CaIn2Te4 (calcium indium telluride) in No. 87 by LDA (remark: without LO-TO splitting) → highest-frequency Γ mode without LO–TO splitting 194 cm-1
alpha-CO in No. 198, at 0.5 gigapascals by r²SCAN+D3(BJ) (remark: without LO-TO splitting) → highest-frequency Γ mode without LO–TO splitting 2193 cm-1; vs lab value: CO (P213) at ambient pressure: highest zone-centre phonon = 2139 cm⁻¹ (Raman scattering)
Ba2N (barium nitride) in No. 129, constrained to the Ba2O lattice by PET-MAD-S 1.6 (machine-learned potential) (remark: without LO-TO splitting) → highest-frequency Γ mode without LO–TO splitting 510 cm-1
epsilon1-Cu3Ge, -1.5% uniaxial deformation along [001], cell otherwise fixed by MACE-MPA-0 (machine-learned potential) (remark: without LO-TO splitting) → highest-frequency Γ mode without LO–TO splitting 217 cm-1
Ge2Sn3S7Se3 in No. 156, constrained to the Ti2Sn3S7Se3 lattice by rVV10 (remark: without LO-TO splitting) → highest-frequency Γ mode without LO–TO splitting 341 cm-1
ordered GaP0.5Sb0.5 in No. 8 by PBEsol (remark: without LO-TO splitting) → highest-frequency Γ mode without LO–TO splitting 352 cm-1
antifluorite Mg2C, -1.5% isotropic strain within the (001) plane by SevenNet-0+D3(BJ) (machine-learned potential) (remark: without LO-TO splitting) → highest-frequency Γ mode without LO–TO splitting 552 cm-1
Zr3NiAuCuAl3 in No. 174 by EAM (force field) (remark: without LO-TO splitting) → highest-frequency Γ mode without LO–TO splitting 316 cm-1
HfPt2Si2 (hafnium platinum silicide) in No. 139 by r2SCAN (remark: without LO-TO splitting) → highest-frequency Γ mode without LO–TO splitting 559 cm-1
tetragonal SrTiO3 in I4/mcm, +3.6% shear strain between [110] and [001] by LDA (remark: without LO-TO splitting) → highest-frequency Γ mode without LO–TO splitting 849 cm-1; vs lab value: unstrained SrTiO3 (cubic perovskite, Pm-3m): highest zone-centre phonon = 546 cm⁻¹ (earlier experimental reports)
Pb5STe4 in R3m by MACE-MPA-0 (machine-learned potential) (remark: doubtful: it relaxed to a cell whose proportions differ from the given one's by over 8%; without LO-TO splitting) → highest-frequency Γ mode without LO–TO splitting 173 cm-1
A15 V3Pt, uniaxially strained by +1.5% along [110] by r2SCAN (remark: without LO-TO splitting) → highest-frequency Γ mode without LO–TO splitting 271 cm-1